DFT results

- Cs2Pb2Cl3I3 in Pmm2: PBE formation energy -1.32 eV per atom
- Li2PbPBi in P4mm: MS2 density of states within about 0.2 eV of the Fermi level 0.387 states/eV per atom
- cubic Si3N4: MS2 volume 8.2 Å³ per atom [experiment: Si3N4 (P63/m): volume = 10.40 Å³/atom (295 K, diffraction)]
- YF3 in Fm-3m, constrained to the BiF3 lattice: GW (G0W0@PBE) calculated smallest direct gap 8.726 eV
- rutile-type CaBr2: PBE calculated band gap 4.42 eV
- ordered In1.5Al0.5O3 in R3: LDA lattice constant a 5.294 Å, lattice constant c 13.93 Å, density 6.889 g/cm³, mean distance to the nearest neighbour 1.979 Å, shortest distance from O to its first shell of neighbours 1.902 Å, longest distance from O to its first shell of neighbours 2.255 Å
- SnGe2SiO8 in P2/m, +1% biaxial strain in the (001) plane, other dimensions held: RPBE calculated band gap 1.59 eV
- Pt3Ni3Sn2 in P-4m2, -2.4% uniaxial strain along [110], other dimensions held: vdW-DF-cx (remark: doubtful) density of states within about 0.2 eV of the Fermi level 0.386 states/eV per atom
- HfTiGe2O8 in Pm, +2.4% uniaxial strain along [010], other dimensions held: PBEsol (remark: doubtful) hole mass (harmonic mean over directions) 3.323 m_e
- NiRh2Ru in P3m1: PBEsol resistivity times mean free path, ρλ (in the basal plane) 4.929 10⁻¹⁶ Ω m², resistivity times mean free path, ρλ (along c) 5.588 10⁻¹⁶ Ω m²
- ordered WSe0.25Te1.75 in P3m1, [1-100] axis strained uniaxially by -3%: rev-vdW-DF2 uniaxial stress, positive in tension -4.382 GPa
- AlScGaInO6 in Cm: PBE lattice constant a 12.99 Å, lattice constant b 3.200 Å, lattice constant c 6.007 Å, density 4.791 g/cm³, mean distance to the nearest neighbour 1.882 Å, β of the conventional cell 101.9 °
- La2ZnGe3Si3 in Amm2: SevenNet-0 (machine-learned potential) lowest optical phonon at the zone centre (negative if imaginary) -104.0 cm⁻¹
- NbHf5N6 in C2/m, -0.75% equibiaxial strain in (001): PBE volume 11.4 Å³ per atom
- ferroelectric LiTaO3 in R3c: TPSS calculated band gap 3.86 eV [experiment: band gap = 4.7 eV]
- MoO3-II in P21/m: GW (G0W0@PBEsol) calculated smallest direct gap 4.079 eV [experiment: MoO3 (orthorhombic alpha-MoO3, Pnma): smallest direct gap = 3.2 eV (nanostructure, diffuse reflectance spectroscopy)]
- B2 TiRu in Pm-3m: PBE density of states within about 0.2 eV of the Fermi level 0.272 states/eV per atom, shear modulus (Hill average) 108.1 GPa, Young's modulus (Hill average) 277.8 GPa, elastic constant C11 414.2 GPa, elastic constant C12 114.9 GPa, elastic constant C44 86.82 GPa
- MoRu3 in Imm2, -0.75% uniaxial strain along [001]: PBEsol longest distance from Ru to its first shell of neighbours 2.725 Å, mean transverse strain 0.207 %
- CuCoAl2 in Fm-3m: PBEsol volume 12.0 Å³ per atom
- PbCd3Te4 in R3m: r2SCAN hole mass (harmonic mean over directions) 0.640 m_e
- InGaAl2N4 in Pm, -0.75% uniaxial strain along [100]: PBEsol static dielectric constant 10.0
- B2 NbRu in Pm-3m: SevenNet-l3i5 (machine-learned potential) (remark: doubtful: the cell is unstable against strain in DFT) elastic constant C11 230.0 GPa, elastic constant C12 243.6 GPa, elastic constant C44 65.50 GPa
- SiTe2, two-dimensional crystal: PBE calculated band gap 0.00 eV
- ordered Hf0.75Ti0.25O2 in P-43m: PBEsol volume 10.6 Å³ per atom